First-principles data

According to PET-OMat-S (machine-learned potential), Ge6SeTe5 [#8] (+2% biaxial strain in the (001) plane) has an average volume per atom of 28.3 A^3/atom.
At the DFT (PBE) level, GeSb2Se2Te2 [#166] (at 4 GPa) shows an average volume per atom of 26.0 A^3/atom.
At the DFT (PBEsol) level, KCsClI [#123] (at 0.5 GPa) shows an average volume per atom of 43.6 A^3/atom.
According to PET-OMat-S (machine-learned potential), BaLa2ZrO6 [#14] has an average volume per atom of 17.5 A^3/atom.
At the DFT (PBE) level, Al6PAs5 [#156] shows an average volume per atom of 23.1 A^3/atom.
According to MEAM (force field), 8H-SiC (+2% biaxial strain in the (0001) plane) has an average volume per atom of 10.7 A^3/atom. In the lab, unstrained SiC (8-layer polytype, P63mc) shows a volume of 10.34 Å³/atom (diffraction).
At the DFT (PBEsol) level, beta-Si3N4 (+2.4% uniaxial strain along [1-100]) shows an average volume per atom of 10.6 A^3/atom. Experimentally, unstrained Si3N4 (P63/m) has a volume of 10.39 Å³/atom (200 K, diffraction).
At the MACE-MPA-0 (machine-learned potential) level, CuScSn2O6 [#25] shows an average volume per atom of 12.7 A^3/atom.